r²SCAN run on AlPa3 (I4/mmm) finished: lowest antisite pair formation energy = 0.55 eV
r²SCAN+rVV10 run on InGaTe3 (Cc) finished: density = 5.59 g cm⁻³, energy above the convex hull of competing phases = 3 meV atom⁻¹, cohesion energy = 3.01 eV per atom
r²SCAN+rVV10 run on CePt2In6Sn (I4/mmm) finished: modulus of rigidity (G) = 39 GPa, modulus of elasticity in tension = 102 GPa
r²SCAN+rVV10 run on MgCs4Cl6 (R-3c) finished: modulus of rigidity (G) = 10 GPa, modulus of elasticity in tension = 25 GPa
r²SCAN run on potassium iodide (KI) (Fm-3m) finished: magnetic moment per atom = 0.00 μB/atom
r²SCAN run on In2Fe3Mn4(010) surface (P-1) finished: surface energy per unit area = 1.29 J/m^2
an estimate of Ce³⁺'s light (r²SCAN+U ΔSCF and a learned potential's force constants, scaled to measurement) run on GdNaCl4 (P-1) finished: est. Ce(III) 5d-to-4f transition energy in emission = 3.58 eV
r²SCAN run on Ca2Ga3 (Cmcm) finished: modulus of rigidity (G) = 27 GPa, modulus of elasticity in tension = 67 GPa
r²SCAN's bands and phonons, by Fröhlich's formula run on AlGeO3 (P-31m) finished: Fröhlich polaron coupling constant for the carrier type with stronger coupling, using phonons from r2SCAN = 2.1
r²SCAN run on InNi2Zr2 (P4/mbm) finished: density = 8.04 g cm⁻³, energy above the convex hull of competing phases = -65 meV atom⁻¹, cohesion energy = 5.16 eV per atom, D(E_F) = 0.56 per eV per atom
r²SCAN run on NiBa2O4 (I4/mmm) (remark: the magnetic order is undecided) finished: magnetic moment per atom = 0.11 μB/atom
r²SCAN run on Gd2CaO4(001) surface (Pnma) finished: surface energy per unit area = 0.81 J/m^2